Computed values

crystal & symmetry & system & method & computed energy gap [eV] & lab value \\
\hline
Sc$_{2}$GaN$_{3}$ & #139 & uniaxially strained by -3% along [001] & PBE & 0.36 & - \\
LiI & #225 & - & PBEsol & 4.31 & band gap 6.1 eV (rock salt, mostly low-temperature values) \\
Cs$_{2}$PdC$_{2}$ & #164 & - & HSE06@PBE & 2.64 & - \\
hexagonal diamond Si & - & at 2 GPa & HSE06 & 0.94 & Si (4-layer polytype, P63/mmc) at ambient pressure: band gap 1.2 eV (optical transmission) \\
ordered Sn$_{0.25}$Si$_{0.75}$ & #42 & (001) biaxial strain, ε = +1% & r²SCAN0 & 1.30 & - \\
BN & F-43m & - & HSE06 & 5.80 & band gap 6.4 eV (zincblende, 300 K) \\
famatinite Cu$_{3}$SbS$_{4}$ & #121 & - & PBEsol & 0.00 & band gap 0.74 eV (famatinite, 298 K) \\
ordered Mg$_{0.25}$Zn$_{0.75}$Te & #121 & - & r2SCAN & 2.07 & Mg0.25Zn0.75Te (alloy, F-43m): band gap 2.4 eV (UV-vis-NIR transmittance) \\